Computed values

1. RhTbH3 (010) (Cmcm): RPBE RPBE adsorption energy of H 0.63 eV
2. CuNiEr (211) (Imma), slab: large: BEEF-vdW, on RPBE's structures BEEF-vdW chlorine adsorption energy E_ads -2.65 eV, BEEF-vdW-computed energy of adsorption for OH -2.23 eV, ΔE_Cl* − ΔE_OH* (BEEF-vdW) -0.42 eV
3. hafnium monoboride (010) (Cmcm): r²SCAN+rVV10 workfunction 3.62 eV
4. potassium hexafluorohafnate (C2/c): DD-RSH-CAM with spin-orbit coupling calculated bandgap energy 12.95 eV
5. CaAl2Si2-type Cd2BaAs2: r²SCAN+rVV10 heat of formation -0.80 eV per atom
6. Al4Ag4Y3 (Immm): r2SCAN volume 20.7 Å³/atom
7. Ga5Ni3Ce2 (Ibam): r2SCAN ρ 7.78 g cm⁻³, ΔE vs. competing phases -5 meV/atom, cohesive energy of the solid 4.22 eV per atom, density of states at the Fermi energy 0.74 per eV per atom
8. Zr4SrSe8 (R-3m): r²SCAN+rVV10 calculated bandgap energy 0.00 eV
9. indium nitride: r2SCAN volume 15.6 Å³/atom [experiment: volume = 15.39 Å³/atom (diffraction)]
10. Pr2CuS (Pnma), no spin: r2SCAN volume 24.9 Å³/atom
11. ordered Mg0.8Zn0.2Se (R3m): r2SCAN heat of formation -1.34 eV per atom
12. HfK2Se3 (201) (Cmc2_1): r²SCAN+rVV10 E_surf 0.39 J m⁻²
13. TaV3C2 (Imma), (110) surface: r2SCAN workfunction 4.47 eV
14. Hf3Sb (I-4): PBEsol magnetic moment per atom 0.00 Bohr magnetons per atom
15. InBiSe3 (0001) (R3m): r²SCAN+rVV10 (remark: from the mean of two unlike faces) CBM depth below vacuum (semi-local functional) 4.94 eV, VBM depth below vacuum (semi-local functional) 5.83 eV
16. CdGaSbSe (R3m): r²SCAN+rVV10 magnetic moment per atom 0.00 Bohr magnetons per atom